DFT results

We ran HSE06@PBE on bismoclite (BiOCl) (P4/nmm) and found that its calculated Eg is 3.60 eV. Measurements on BiOCl (P4/nmm) find an optical gap of 3.36 eV (at an unstated temperature, by diffuse reflectance, on a powder of 21 nm crystallites).
When antifluorite Rb2Se (biaxial ε∥ = +1.6%, (110) plane) is calculated with DFT-PBEsol, the calculated Eg is 1.65 eV.